[r2SCAN] CFe2Ge2LaY (Cm, #8), (010) surface, 8.0 Å slab (remark: doubtful): magnetization M = 0.29 μ_B/atom
[r2SCAN] Au3Ni (P4/mmm, #123), (110) surface, 4.1 Å slab: magnetization M = 0.28 μ_B/atom
[r2SCAN+rVV10] FePt5Zn4 (P4/mmm, #123), (110) surface, 7.9 Å slab: magnetization M = 0.37 μ_B/atom
[HSE06] Co3O6Rb (C2/m, #12), (010) surface, 16.8 Å slab: magnetization M = 0.30 μ_B/atom
[r2SCAN] Ba4CrCuF12 (C2/m, #12): magnetization M = 0.17 μ_B/atom
[HSE06] CuMoO4-III (P-1), (001) surface, 17.4 Å film (remark: not the ground state; doubtful: two programs disagree under PBEsol): magnetization M = 0.17 μ_B/atom
[vdW-DF-cx] NiPd3 (I4/mmm, #139), (100) surface, 7.6 Å slab: magnetization M = 0.42 μ_B/atom
[r2SCAN] Ni2PdPt, (11-20) thin film, with a thickness of about 8 Å: magnetization M = 0.65 μ_B/atom
[PBEsol+SOC] Co2Ir2Ru, (0001) thin film, approximately 10 Å thick, indexed in the ordered unit cell, with Ag on the outermost Ir sites: magnetization M = 0.48 μ_B/atom
[N12-SX] AgDyTe2 (P-42_1m, #113): magnetization M = 1.25 μ_B/atom
[r2SCAN] MoNi8 (I4/mmm, #139), (100) surface, 3.7 Å slab: magnetization M = 0.46 μ_B/atom
[optB86b-vdW] MnZrS3 (P21/m): magnetization M = 0.96 μ_B/atom
[r2SCAN] Co2FeNi5 (Cmmm, #65): magnetization M = 1.27 μ_B/atom
[r2SCAN] Mn2NiPt6 (Fmmm, #69), (001) surface, 11.6 Å slab (remark: not the ground state): magnetization M = 1.16 μ_B/atom
[r2SCAN] B4FeTa (P6/mmm, #191), (11-20) surface, 4.6 Å slab: magnetization M = 0.29 μ_B/atom
[PBEsol] Rb3NiO2 (P42/mnm), (100) surface, 9.3 Å film: magnetization M = 0.17 μ_B/atom
[r2SCAN] CrPd3Ti4 (P4/mmm, #123), (110) surface, 4.1 Å slab: magnetization M = 0.56 μ_B/atom
[PBEsol] Cu5Fe2NiPt2 (Pm, #6): magnetization M = 0.60 μ_B/atom
[PBEsol] Cd2Fe7MnTa2 (Pm, #6): magnetization M = 0.95 μ_B/atom
[r2SCAN] CoCrPt2 (I4/mmm, #139), (100) surface, 5.6 Å slab (remark: not the ground state): magnetization M = 1.58 μ_B/atom
[LDA] O4RuTa (I4_1md, #109): magnetization M = 0.09 μ_B/atom
[HSE06] IrLaO6Sb (P312, #149), (11-20) surface, 10.6 Å slab: magnetization M = 0.11 μ_B/atom
[r2SCAN] Co2NiY3 (P4/mmm, #123), (110) surface, 4.7 Å slab: magnetization M = 0.34 μ_B/atom
[PBEsol] Fe5Ni (C2/m) (remark: not the ground state): magnetization M = 0.39 μ_B/atom
[r2SCAN] CuF4Pb (C2/m, #12), (010) surface, 8.6 Å slab: magnetization M = 0.17 μ_B/atom
[r2SCAN] L12 MnPt3 (Pm-3m): magnetization M = 1.15 μ_B/atom; vs experiment: saturation moment per atom = 1.01 μB
[PBEsol] In5Ti2, (100) thin film, about 10 Å thick, with gallium in place of the outermost indium: magnetization M = 0.14 μ_B/atom
[HSEsol] GdPtSi, (110) thin film, about 7 Å thick, with palladium in place of the outermost platinum: magnetization M = 2.43 μ_B/atom
[PBEsol] CoPd2 (C2/m, #12), (100) surface, 19.4 Å slab: magnetization M = 0.87 μ_B/atom
[SOGGA] Co4Ni5 (I4/mmm, #139), (100) surface, 14.7 Å slab: magnetization M = 1.14 μ_B/atom
[r2SCAN] Cu2GdGe2 (I4/mmm, #139), (100) surface, 4.0 Å slab: magnetization M = 1.42 μ_B/atom
[HISS] CoF6Rh (R-3, #148), (11-20) surface, 5.0 Å slab: magnetization M = 0.50 μ_B/atom